First-principles data

According to PBEsol, CsMgNaPb (Ama2) (under uniaxial strain of +1.5% in the [001] direction, other dimensions fixed) (remark: doubtful: the average over energy may be far from the value at the Fermi level itself, and can even change the other way) has a N(E) within ~0.2 eV of EF of 0.399 states/eV per atom. According to LDA, AlInTe2 (R3m) has a N(E) within ~0.2 eV of EF of 0.220 states/eV per atom and a mean Fermi speed of 5.669 10⁵ m/s. At the r2SCAN level, GeO6Si2Zn (P3m1) shows a median energy of optical transitions of 6.952 eV. According to PET-OMat-S (machine-learned potential), Cu3Ti2 (I4/mmm) has a mean atomic volume of 14 Å³/atom. Measurements on it find a volume of 13.77 Å³/atom (diffraction). At the r2SCAN level, Li2PbSi (F-43m) shows an enthalpy of formation of 0.0 eV/atom. According to PBEsol, GdPdSn (P-62m) (same cell size and shape as GdPdAl) has a total magnetic moment per atom of 2.4 μB/atom. At the HSE06 level, Sc2Hf3Fe (P63/mmc) shows an enthalpy of formation of 0.3 eV/atom. At the PBEsol level, Ta3Co7MoAl (P3m1) shows a total magnetic moment per atom of 0.0 μB/atom. At the rVV10 level, NbPtTaTe6 (Cm) shows a mean atomic volume of 28 Å³/atom. At the v2-sregTM level, FeGe4Nb3Y2 (C222) shows a theoretical band gap of 0.0 eV. At the r2SCAN level, Ca2RuAsO6 (C2/m) shows an average nearest-neighbor distance at the 6-coordinate As site of 1.852 angstrom. According to PET-OMAD-S (machine-learned potential), CNNb2Zr2 (P3m1) has a Voigt–Reuss–Hill shear modulus of 57.29 GPa, an isotropic Young's modulus in the Voigt–Reuss–Hill (VRH) scheme of 153.8 GPa, an elastic stiffness constant C11 of 301.6 GPa, an elastic stiffness constant C12 of 85.88 GPa, an elastic stiffness constant C13 of 97.94 GPa and an elastic stiffness constant C33 of 299.8 GPa. According to EAM (force field), FeCo3 (P63/mmc) has a lowest optical phonon frequency at Γ (imaginary shown as negative) of 108.9 cm^-1. According to SevenNet-0 (machine-learned potential), Au3GaSr (P4/nmm) (remark: without LO-TO splitting) has a highest-frequency Γ mode without LO–TO splitting of 204 cm^-1. According to PBEsol, double perovskite CoFeLa2O6 (R-3) (under uniaxial strain of -2.25% in the [0001] direction, other dimensions fixed) has a total magnetic moment per atom of 0.5 μB/atom. At the r2SCAN level, La6O12U (R-3) (+0.5% equibiaxial strain in (0001)) shows a mean atomic volume of 17 Å³/atom. Experiment gives unstrained La6O12U (R-3) a volume of 16.62 Å³/atom (diffraction). At the r2SCAN level, S2Sc4Te (Cmcm) (+0.5% equibiaxial strain in (010)) shows a mean atomic volume of 21 Å³/atom. At the PET-MAD-S 1.6 (machine-learned potential) level, BrCl5Cs2Pb (I4mm) shows a bulk modulus K of 12 GPa. According to r2SCAN, Rb2KYF6 (Fm-3m) (remark: doubtful) has a directional harmonic mean hole mass ⟨1/mh*⟩⁻¹ of 5.976 m₀. According to OFR2, Cl3F3SiSn (C2/m) has a theoretical Eg^dir of 3.311 eV. At the AM05 level, Cd3Ga3PdSn2 (P-62m) (remark: doubtful: it includes the strain energy of another functional's geometry) shows an enthalpy of formation of -0.1 eV/atom. At the r2SCAN level, TlSe-type InTe (uniaxially strained by +2.4% along [001]) shows a lattice constant a of 8.547 angstrom, a c-axis length of 7.384 angstrom, a density ρ of 5.970 g/cm³, a mean nearest-neighbor separation of 3.042 angstrom, a shortest bond length from Te to its first coordination sphere of 2.841 angstrom and a longest Te–X distance (X = first-shell neighbor) of 2.841 angstrom. Experimentally, unstrained InTe (tetragonal, I4/mcm) has a = 8.44, c = 7.2 Å and a density of 6.29 g/cm³. According to r2SCAN, Ni3S4 (Fd-3m) (at 4 GPa) has a N(E) within ~0.4 eV of EF of 0.570 states/eV per atom. At the r²SCAN+D3(BJ) level, 1T-SiTe2 (P-3m1) (uniaxially strained by +1.5% along [11-20]) shows a lattice constant a of 3.765 angstrom, a c-axis length of 6.725 angstrom, a density ρ of 5.629 g/cm³, a mean nearest-neighbor separation of 2.703 angstrom, a shortest bond length from Si to its first coordination sphere of 2.703 angstrom and a longest Si–X distance (X = first-shell neighbor) of 2.716 angstrom. In experiments on unstrained SiTe2 (CdI2 type, P-3m1), the density is 4.39 g/cm³ (pycnometry).